DFT results

Y₈C₄Bi (space group C2/m)
functional: OFR2
near-Fermi-level density of states (DOS, window half-width ≈ 0.4 eV): 0.733 states/eV per atom

CaLa₂Pd₃ (space group P4/mmm), Y replacing La (Y_{La}), 1-in-8 replacement
functional: PBEsol
near-Fermi-level density of states (DOS, window half-width ≈ 0.4 eV): 0.629 states/eV per atom

LaNi₂Si₂ (space group P4/nmm), neutral antisite Si on the Ni sublattice (Si_{Ni}) (4-fold site), simulation box of 30 atoms
functional: PBEsol
near-Fermi-level density of states (DOS, window half-width ≈ 0.4 eV): 0.529 states/eV per atom

BaZn₂GaP (space group I4mm), neutral vacancy on the P sublattice (V_{P}), simulation box of 25 atoms
functional: PBEsol
near-Fermi-level density of states (DOS, window half-width ≈ 0.4 eV): 0.288 states/eV per atom

LaMnAl₁₁ (space group P1̄), Zn replacing Al (Zn_{Al}) (next to 10 Al), 1-in-22 replacement
functional: r2SCAN+rVV10
near-Fermi-level density of states (DOS, window half-width ≈ 0.4 eV): 0.428 states/eV per atom

BaSrCa₂Pt (space group P4/mmm), neutral B interstitial (Bᵢ), simulation box of 30 atoms
functional: r2SCAN
near-Fermi-level density of states (DOS, window half-width ≈ 0.4 eV): 0.774 states/eV per atom

Ba₃In₅ (space group P6₃/mmc), neutral antisite In on the Ba sublattice (In_{Ba}) (18-fold site), simulation box of 32 atoms
functional: PBEsol
near-Fermi-level density of states (DOS, window half-width ≈ 0.4 eV): 0.573 states/eV per atom

UPd₂Si₂ (space group Fmmm)
functional: r2SCAN
near-Fermi-level density of states (DOS, window half-width ≈ 0.4 eV): 0.894 states/eV per atom
max. atomic spin moment m_s: 2.330 μB
experiment: UPd2Si2 (I4/mmm): ordered moment = 2.2 μB (for U, give or take 0.1, at 5 K, by neutron diffraction, on a single crystal)

Zr₃O (space group R3̄c), H replacing O (H_{O}), 1-in-8 replacement
functional: rSCAN
near-Fermi-level density of states (DOS, window half-width ≈ 0.4 eV): 0.574 states/eV per atom

TiAu₄ (space group C2/m)
functional: PBEsol
near-Fermi-level density of states (DOS, window half-width ≈ 0.4 eV): 0.713 states/eV per atom

CrPd9Au2 (space group P4/mmm), Zn substituting for Au, 1 in 4
functional: HSE06
remark: not the ground state
near-Fermi-level density of states (DOS, window half-width ≈ 0.4 eV): 0.589 states/eV per atom
spin polarisation of the electronic states near the Fermi level: -7.48 %
max. atomic spin moment m_s: 3.518 μB

Pd₄Ag₃Te (space group I4/mmm), neutral vacancy on the Te sublattice (V_{Te}), simulation box of 32 atoms
functional: r2SCAN
near-Fermi-level density of states (DOS, window half-width ≈ 0.4 eV): 0.353 states/eV per atom

Pd2In2Ga (space group Cm)
functional: PBEsol
near-Fermi-level density of states (DOS, window half-width ≈ 0.4 eV): 0.289 states/eV per atom
Pd₂In₃–Pd₂Ga₃ mixing energy (P3̄m1 endmembers as reference): 43.13 meV/atom

Ta₂Se (space group P4/nmm), Lu replacing Ta (Lu_{Ta}) (14-fold site), 1-in-16 replacement
functional: HSE06+D3(BJ)
near-Fermi-level density of states (DOS, window half-width ≈ 0.4 eV): 0.337 states/eV per atom

Mg₄Pt₃ (space group R3̄m), Ni replacing Pt (Ni_{Pt}) (14-fold site), 1-in-12 replacement
functional: PBEsol
near-Fermi-level density of states (DOS, window half-width ≈ 0.4 eV): 0.342 states/eV per atom

TaRhCu₄ (space group F4̄3m)
functional: HSE06
near-Fermi-level density of states (DOS, window half-width ≈ 0.4 eV): 0.219 states/eV per atom
Hill-averaged shear modulus G_H: 73.08 GPa
Hill-averaged Young's modulus: 195.5 GPa
single-crystal elastic constant C11: 330.0 GPa
single-crystal elastic constant C12: 135.9 GPa
single-crystal elastic constant C44: 60.37 GPa